Simulation summary

[HSE06@PBE] tetragonal Al3SbAs2 (No. 119): computed electronic band gap = 1.81 eV
[PBE0@PBE] hexagonal KO (No. 194): computed electronic band gap = 5.09 eV
[revTPSS] body-centered cubic Ba, external pressure of 6 GPa: computed electronic band gap = 0.00 eV [expt.: Ba (bcc, Im-3m) at ambient pressure: band gap 0 eV (a metal, no gap)]
[DFT-r2SCAN] dolomite (CaMgC2O6): computed electronic band gap = 5.77 eV
[HSE06@PBE] orthorhombic HfSn3O8 (No. 71): computed electronic band gap = 3.49 eV
[DFT-r2SCAN] L11 PtCu (R-3m), +3% biaxial strain in the (0001) plane, other dimensions held: computed electronic band gap = 0.00 eV
[HSE06@PBE] AlN, (0001) biaxial strain, ε = +2%: computed electronic band gap = 5.11 eV [expt.: unstrained AlN (wurtzite, P63mc): band gap 6.2 eV (298 K)]
[DFT-HSE06] ZnMg2N2 (P-3m1): computed electronic band gap = 1.90 eV
[DFT-HSE06] rhombohedral LuTlSe2 (No. 166), cell parameters taken from ScTlSe2: computed electronic band gap = 1.36 eV
[DFT (LDA)] tetragonal BeSO4 (No. 82), (001) biaxial strain, ε = -2%: computed electronic band gap = 7.11 eV
[GW (G0W0@PBE)] trigonal AlBN2 (No. 156): computed electronic band gap = 5.57 eV
[DFT-r2SCAN] cubic SnAu5 (No. 216): computed electronic band gap = 0.00 eV [expt.: SnAu5 (R32): band gap 0 eV (a metal, no gap)]
[RPBE] rhombohedral VWCP (No. 160): computed electronic band gap = 0.00 eV
[DFT-HSE06] tetragonal ordered Sn0.25Si0.75 (No. 115), (001) biaxial strain, ε = +0.75%: computed electronic band gap = 0.87 eV
[GW (G0W0@PBEsol)] Li2O (Fm-3m), -1.2% biaxial strain in the (111) plane: computed electronic band gap = 7.40 eV [expt.: unstrained Li2O (Fm-3m): band gap 8.0 eV]
[GW (G0W0@PBE)] zinc-blende BeSe, -1.5% strain applied along the [111] axis: computed electronic band gap = 3.61 eV [expt.: unstrained BeSe (F-43m): band gap 4.2 eV]
[HSE06@PBE] CdCl2 (R-3m), +1.6% uniaxial strain along [11-20]: computed electronic band gap = 4.67 eV [expt.: unstrained CdCl2 (R-3m): band gap 6.4 eV (single crystal, near-normal-incidence reflectance)]
[LAK] tetragonal ordered Sc0.75Al0.25N (No. 139), (001) biaxial strain, ε = +1%: computed electronic band gap = 1.00 eV
[DFT-PBEsol] zinc-blende BP (F-43m), at 5 GPa: computed electronic band gap = 1.07 eV [expt.: BP (adamantine, F-43m) at ambient pressure: band gap 2.0 eV (300 K)]
[SCAN] tetragonal ordered Sr0.5Ca0.5WO4 (No. 82): computed electronic band gap = 4.58 eV
[DFT-HSE06] trigonal AlBNP (No. 156), -1% strain applied along the [1-100] axis: computed electronic band gap = 1.90 eV
[PBE0@PBE] cristobalite-type BPO4: computed electronic band gap = 10.19 eV
[DFT-HSE06] tetragonal KLiTe (No. 129): computed electronic band gap = 3.40 eV
[DFT-PBEsol] tetragonal In2AlAs3 (No. 119): computed electronic band gap = 0.27 eV
[DFT-PBEsol] trigonal TiCuAl2 (No. 156): computed electronic band gap = 0.00 eV
[DFT-PBEsol] SrMg2Sb2 (P-3m1), +2% biaxial strain in the (0001) plane, other dimensions held: computed electronic band gap = 0.78 eV
[HSE06@PBE] rhombohedral LaOF: computed electronic band gap = 6.59 eV
[GW (G0W0@LDA)] rhombohedral BaTiO3 (R3m), at 7.5 GPa: computed electronic band gap = 3.42 eV [expt.: BaTiO3 (tetragonal, P4mm) at ambient pressure: band gap 3.3 eV]
[DFT-PBEsol] L12 Ag3In, (001) biaxial strain, ε = -1%: computed electronic band gap = 0.00 eV
[GW (G0W0@PBE)] antifluorite Li2S (Fm-3m), -2.4% biaxial strain in the (111) plane: computed electronic band gap = 4.91 eV
[LAK] MgO, -3.6% (111) biaxial strain, out-of-plane dimension fixed: computed electronic band gap = 6.63 eV [expt.: unstrained MgO (rock salt, Fm-3m): band gap 7.7 eV]
[HSE03] chalcopyrite Ga0.5Al0.5As (No. 122): computed electronic band gap = 1.94 eV